First-principles data

Task: estimate the GLLB-SC result for cubic antiperovskite K3BrO (lattice parameters set to K3AuO values).
Answer: calculated minimum direct band gap 4.383 eV

Task: estimate the r2SCAN result for wurtzite ZnO in P63mc (+2% (0001) biaxial strain).
Answer: calculated VBM–CBM gap 1.24 eV
In experiments on unstrained ZnO (wurtzite, P63mc), the band gap is 3.37 eV.

Task: estimate the r2SCAN+rVV10 result for KRh2P2 in I4/mmm.
Answer: atomic volume 19.6 Å^3/atom
In the lab, KRh2P2 (I4/mmm) shows a volume of 19.59 Å³/atom (diffraction).

Q: What does PBEsol give for ZrSiC2 in P3m1 (remark: doubtful)?
A: The direction-averaged hole mass mh (harmonic mean) is 0.342 m₀.

Q: What does rev-vdW-DF2 give for KSnP in P63mc (lattice parameters set to KSnAs values)?
A: The calculated VBM–CBM gap is 0.44 eV.

Task: estimate the PET-OMat-S (machine-learned potential) result for NiCuAl2 in P4/mmm.
Answer: bulk elastic modulus 137 GPa

Q: What does r2SCAN give for GeSi3 in P-4m2?
A: The calculated VBM–CBM gap is 0.56 eV.

Q: What does PW91 give for InAlO3 in R3m (+1.2% biaxial strain in the (0001) plane)?
A: The atomic volume is 11.5 Å^3/atom.

Task: estimate the r2SCAN result for CaCuO2 in P4/mmm (remark: without LO-TO splitting).
Answer: top zone-centre optical mode 601 cm^-1
In the lab, CaCuO2 (infinite-layer, P4/mmm) shows a highest zone-centre phonon of 573 cm⁻¹ (film, 300 K, infrared reflectivity).

Task: estimate the SevenNet-l3i5 (machine-learned potential) result for Ir3Sn2S2 in R-3m.
Answer: bulk elastic modulus 108 GPa

Task: estimate the PBEsol result for Cd2HgS3 in Imm2.
Answer: calculated minimum direct band gap 0.447 eV

Q: What does r2SCAN give for face-centered cubic Ir (+6.75% [001]/[110] shear strain)?
A: The electrical resistivity at 300 K is 5.7 μΩ cm.
As measured, unstrained Ir (Fm-3m) has a resistivity of 5.3 μΩ cm (293 K).

Q: What does r2SCAN give for VN in P-6m2 (lattice parameters set to TaN values) (remark: doubtful)?
A: The DOS within ~0.2 eV of EF is 0.145 states/eV per atom.

Q: What does PBEsol give for B6Sb5As in Cm?
A: The direction-averaged hole mass mh (harmonic mean) is 0.212 m₀, the isotropic shear modulus μ (Hill approximation) is 90.82 GPa, the polycrystalline Young's modulus (Hill) is 213.9 GPa, the largest normal-mode wavenumber at the simulation cell's Brillouin-zone center is 650.9 cm^-1, the BAs–BSb mixing energy (F-43m endmembers as reference) is 22.27 meV/atom and the polycrystalline Poisson's ratio ν (Hill average) is 0.178.

Task: estimate the PBEsol result for purple plague (AuAl2) in Fm-3m.
Answer: heat of formation -0.46 eV atom⁻¹
When it is measured, the formation enthalpy is -30.2 kcal/mol (298 K).

Task: estimate the r2SCAN result for HfTaN2 in P-6m2.
Answer: electrical resistivity at 300 K 28.9 μΩ cm

Task: estimate the PET-OMat-S (machine-learned potential) result for PtCuAl in P3m1.
Answer: heat of formation -0.36 eV atom⁻¹

Task: estimate the PET-OMAD-S (machine-learned potential) result for LuTl3 in Pm-3m.
Answer: longitudinal sound speed in the polycrystalline material 2.111 km/s, polycrystalline transverse sound velocity 0.848 km/s and Debye temperature from elastic constants 97.44 K

Task: estimate the r2SCAN result for HfWN2 in P-6m2 (remark: without LO-TO splitting).
Answer: top zone-centre optical mode 607 cm^-1

Task: estimate the PBEsol result for YGaN2 in P-4m2 (at 5 GPa) (remark: without LO-TO splitting).
Answer: top zone-centre optical mode 625 cm^-1

Q: What does r2SCAN give for NaCl-type ScAs (P = 2 GPa)?
A: The DOS within ~0.2 eV of EF is 0.109 states/eV per atom, the intraband plasma frequency ωp (isotropic average) is 2.713 eV and the direction-averaged ρλ is 49.58 10⁻¹⁶ Ω m².

Q: What does PBEsol give for NiSn2 in P-3m1?
A: The bulk elastic modulus is 78 GPa.

Q: What does LDA (VWN) give for CuNi2Si in Fm-3m?
A: The DOS within ~0.2 eV of EF is 0.514 states/eV per atom and the average vF is 6.104 10⁵ m/s.

Q: What does PBEsol give for WRu2 in I4/mmm?
A: The DOS within ~0.2 eV of EF is 1.210 states/eV per atom, the average vF is 4.310 10⁵ m/s, the intraband plasma frequency ωp (isotropic average) is 7.580 eV, the basal-plane Drude plasma energy ħω_p is 8.017 eV, the c-axis Drude plasma frequency is 6.618 eV and the direction-averaged ρλ is 4.784 10⁻¹⁶ Ω m².

Q: What does PBEsol give for CaMg2Sb2 in P-3m1 (+0.5% biaxial strain in the (0001) plane)?
A: The lowest zone-center optical phonon frequency (negative if imaginary) is 76.90 cm^-1, the mean phonon thermal conductivity κph at a temperature of 300 K is 4.883 W/m-K, the κL (⊥ c, 300 K) is 4.915 W/m-K, the c-axis phonon thermal conductivity κph at T = 300 K is 4.820 W/m-K and the directionally averaged lattice thermal conductivity at 300 K without isotope scattering is 4.936 W/m-K.
When unstrained CaMg2Sb2 (P-3m1) is measured, the thermal conductivity is 4.55 W/(m K) (polycrystal, 295 K, laser flash).

Q: What does PBE give for Ca2MoWO8 in I-4?
A: The bulk elastic modulus is 73 GPa.

Q: What does LDA give for α-GeTe in R3m?
A: The atomic volume is 25.4 Å^3/atom.
Experiment gives GeTe (Fm-3m) a volume of 27.27 Å³/atom (diffraction).

Task: estimate the PBEsol result for Cu2O in Pn-3m (+1% (001) biaxial strain, out-of-plane dimension fixed).
Answer: electron effective mass 0.93 m₀
As measured, unstrained Cu2O (Pn-3m) has an electron mass of 0.99 m_e.

Task: estimate the PBEsol result for TiRu2Al in Fm-3m (lattice parameters set to TiNi2Al values).
Answer: DOS within ~0.2 eV of EF 0.796 states/eV per atom, average vF 3.751 10⁵ m/s, intraband plasma frequency ωp (isotropic average) 5.415 eV and direction-averaged ρλ 7.352 10⁻¹⁶ Ω m²

Q: What does PBEsol give for cubic SrF2 (-3.6% (001) biaxial strain)?
A: The E(ε) − E(0) is 19.86 meV/atom and the average in-plane normal stress (+ tensile, − compressive) is -5.337 GPa.

Q: What does PBEsol give for laurite (RuS2)?
A: The isotropic shear modulus μ (Hill approximation) is 132.4 GPa, the polycrystalline Young's modulus (Hill) is 324.7 GPa, the C11 is 448.4 GPa, the C12 is 71.72 GPa and the C44 is 104.3 GPa.

Q: What does PBEsol give for LaZn in Pm-3m?
A: The DOS within ~0.2 eV of EF is 1.005 states/eV per atom, the average vF is 4.412 10⁵ m/s, the intraband plasma frequency ωp (isotropic average) is 5.095 eV and the direction-averaged ρλ is 10.57 10⁻¹⁶ Ω m².